Computed values

Q: What does r2SCAN+rVV10 give for monoclinic In1 Lu1 Na2 O4 in C2/m?
A: The volume per atom is 12.6 Å³/atom.

Q: What does rev-vdW-DF2 give for triclinic Br1 Cl1 I1 in P1̄?
A: The net spin moment is 0.00 μB/atom.

Task: estimate the DFT-PBE result for cubic Cu2 In1 Zr1 in Fm3̄m.
Answer: volume per atom 16.7 Å³/atom
In experiments on it, the volume is 16.15 Å³/atom (diffraction).

Task: estimate the a calculation of effective masses (r2SCAN on HSE06's structure, without spin-orbit coupling) result for Mg3ZnO4 in I4/mmm (remark: or more).
Answer: mh* along the heaviest direction 50 mₑ

Task: estimate the DFT-r2SCAN result for BaCdS2 in Pnma.
Answer: ρ 4.77 g/cc, signed distance to the hull of all other phases (positive above) 17 meV/atom and atomisation energy per atom 3.87 eV per atom

Q: What does DFT-r2SCAN give for Tm2CuO4 in I4/mmm?
A: The ΔHf is -3.02 eV per atom.

Q: What does r2SCAN+rVV10 give for tetragonal K1 Mg1 Na2 P1 in P4/nmm?
A: The net spin moment is 0.00 μB/atom.

Task: estimate the DFT-PBEsol result for cubic Ca1 Pb3 in Pm3̄m.
Answer: logarithmic average phonon frequency ω_log 7.6 meV, clean-limit London penetration depth 51 nm, ξ_clean 6782 nm and λep⟨(ħω)²⟩ 33 meV²

Task: estimate the DFT-PBEsol result for ScNbB4 in P6/mmm.
Answer: ρph(300 K) along the most conductive axis 6.74 micro-ohm cm, maximum-to-minimum directional resistivity ratio 1.87, phonon-limited electrical resistivity at 77 K from the Ziman formula 0.33 micro-ohm cm, phonon-limited temperature coefficient of resistivity α (300 K) 0.533 % per K, Drude relaxation time at 300 K 32.9 fs and Drude plasma frequency ωp from PBEsol 4.32 eV

Q: What does DFT-r2SCAN give for antiperovskite Mn3AgN in Pm-3m?
A: The ρ is 7.31 g/cc, the atomisation energy per atom is 3.79 eV per atom and the N(EF) is 0.249 per eV per atom.

Q: What does r2SCAN, averaged at 300 K give for trigonal O8 Rb2 V2 Zr1 in P3̄?
A: The avg. mh* is 14.86 mₑ.

Task: estimate the G0W0 with spin-orbit coupling result for β-B₂O₃ in Cmc2₁.
Answer: computed energy gap 12.09 eV
When B2O3 (phase not stated) is measured, the band gap is 9.0 eV.

Task: estimate the DFT-r2SCAN result for Pt2InBi in P-6m2.
Answer: computed energy gap 0.00 eV

Task: estimate the DFT-r2SCAN result for tetragonal Al1 Na1 Si1 in P4/nmm.
Answer: intraband plasma energy at the r2SCAN level 1.62 eV, r2SCAN electron-phonon resistivity at 77 K in the Ziman approximation 18.04 micro-ohm cm, phonon-limited temperature coefficient of resistivity α (r2SCAN, 300 K) 0.38 % per K, Drude relaxation time at 300 K (r2SCAN) 13.4 fs, maximum-to-minimum directional resistivity ratio 31.46 and ρph(300 K) along the most conductive axis 94.05 micro-ohm cm

Task: estimate the DFT-r2SCAN result for trigonal C1 In7 Mo2 in P3̄m1.
Answer: ⟨σ_abs⟩/V over the 700–1350 nm band for a small sphere in H₂O 1.5 μm² per μm³ and ⟨σ_abs⟩/V over the 400–700 nm band for a small sphere in H₂O 7.3 μm² per μm³

Q: What does DFT-r2SCAN give for trigonal Al12 N13 Ti20 in P3m1?
A: The ρ is 4.25 g/cc, the signed distance to the hull of all other phases (positive above) is 39 meV/atom, the atomisation energy per atom is 5.75 eV per atom and the N(EF) is 0.39 per eV per atom.

Task: estimate the DFT-r2SCAN result for NaAsSe2 in Cc.
Answer: ρ 3.96 g/cc, signed distance to the hull of all other phases (positive above) -38 meV/atom and atomisation energy per atom 2.90 eV per atom

Q: What does DFT-r2SCAN give for orthorhombic Al2 Ca1 O6 Th1 in Pmn2₁?
A: The net spin moment is 0.00 μB/atom.

Q: What does DFT-r2SCAN give for Th2Pd in I4/mcm?
A: The lowest plasma frequency ωp along any direction is 3.76 eV, the maximum plasma frequency over all directions is 3.82 eV, the square root of the Fermi-surface average of v_F² is 3.91 10⁵ m/s, the ρ × λ is 14.4 10⁻¹⁶ Ω m², the product of bulk resistivity and mean free path along the most favourable axis is 14.2 10⁻¹⁶ Ω m² and the ρ0λ along the worst transport axis is 14.6 10⁻¹⁶ Ω m².

Task: estimate the derived from perturbation theory for the dielectric response (r2SCAN) result for tetragonal Br4 O1 W1 in I4.
Answer: refractive index for light polarised along the slowest principal axis 2.54 and maximum principal-axis Born charge Z* for W 7.50 e

Task: estimate the DFT-r2SCAN result for monoclinic B5 F3 Ge1 O7 in Cc.
Answer: computed direct band gap 6.00 eV

Q: What does r2SCAN with independent particles and HSE06's gap, at long wavelengths give for KLiSe in P4/nmm?
A: The Δn(ω→0) in the IPA is 0.013 and the static refractive index in the independent-particle approximation is 1.97.

Task: estimate the DFT-r2SCAN result for rhombohedral La4 N2 O2 Se1 in R3m.
Answer: volume per atom 19.9 Å³/atom

Q: What does DFT-r2SCAN give for rhombohedral C1 F1 K3 O3 in R3m?
A: The electronic part of the relative permittivity (εel) is 2.21, the wavenumber of the lowest optical phonon at the Γ point is 74 cm⁻¹, the frequency of the highest optical mode at the Γ point (LO–TO splitting included) is 1457 cm⁻¹ and the mean wavenumber of the polar vibrational modes is 137 cm⁻¹.

Task: estimate the DFT-HSE06 result for Pb2MgWO6 in Fm-3m.
Answer: ΔHf -1.87 eV per atom

Task: estimate the DFT-r2SCAN result for trigonal H1 K1 Sn2 in P3m1.
Answer: net spin moment 0.00 μB/atom

Task: estimate the r2SCAN+rVV10 result for Se6Br2 in C2.
Answer: computed direct band gap 1.38 eV

Task: estimate the DFT-r2SCAN result for orthorhombic As1 Ge1 Rh2 in Pmn2₁.
Answer: net spin moment 0.00 μB/atom

Q: What does DD-RSH-CAM with spin-orbit coupling give for tetragonal Cl5 Rb3 Tl2 in P4/mmm?
A: The computed energy gap is 4.63 eV.

Task: estimate the rev-vdW-DF2 result for trigonal Cs4 F4 Hg1 Te1 in P3m1.
Answer: ρ 5.30 g/cc and signed distance to the hull of all other phases (positive above) 37 meV/atom

Task: estimate the DFT-PBEsol result for cubic Ba2 Bi1 O6 Pt1 in Fm3̄m.
Answer: ΔHf -1.71 eV per atom

Task: estimate the DFT-HSE06 result for tetragonal ordered NbPtGa₀.₅Al₀.₅ in P4̄m2.
Answer: electronic part of the relative permittivity (εel) 21.10, wavenumber of the lowest optical phonon at the Γ point 120 cm⁻¹ and frequency of the highest optical mode at the Γ point (LO–TO splitting included) 328 cm⁻¹